Simulation summary

formula & space group & system & method & result & experiment \\
\hline
TaRuSi & Pnma & - & DFT (PBEsol) & Debye temperature from elastic wave velocities 423.5 K & TaRuSi (orthorhombic TiFeSi type, Ima2): Debye temperature = 296 K (ceramic, calorimetric, low-temperature specific heat) \\
Sc2Rh5ZnB2 & P4/mbm & Ga substituting for B, 1 in 8 & r2SCAN+SOC & density of states within about 0.4 eV of the Fermi energy 0.359 states/eV per atom & - \\